Computed values

Task: estimate the DFT (r2SCAN) result for AlFe3Mn4 (Immm).
Answer: shear modulus μ 71 GPa and Young's modulus E 175 GPa

As measured, V3Si (Pm-3n) has a Young's modulus of 213 GPa (ultrasonic).
Task: estimate the DFT (r2SCAN) result for cubic trivanadium silicide.
Answer: shear modulus μ 87 GPa and Young's modulus E 228 GPa

Task: estimate the DFT (r2SCAN) result for RuLaSi (P4/nmm).
Answer: shear modulus μ 41 GPa and Young's modulus E 103 GPa

Task: estimate the DFT (r2SCAN) result for PuY4Se5 (Immm).
Answer: shear modulus μ 39 GPa and Young's modulus E 100 GPa

Q: What does DFT (r2SCAN) give for SrAuIn4 (Cmcm)?
A: The shear modulus μ is 24 GPa and the Young's modulus E is 62 GPa.

Task: estimate the DFT (r2SCAN) result for Sr3PtSn3 (C2/m).
Answer: shear modulus μ 26 GPa and Young's modulus E 67 GPa

Q: What does r2SCAN+rVV10 give for stannite-type CdCu2GeTe4?
A: The shear modulus μ is 23 GPa and the Young's modulus E is 59 GPa.

Task: estimate the DFT (r2SCAN) result for InMoZr2 (Fm-3m).
Answer: shear modulus μ 37 GPa and Young's modulus E 101 GPa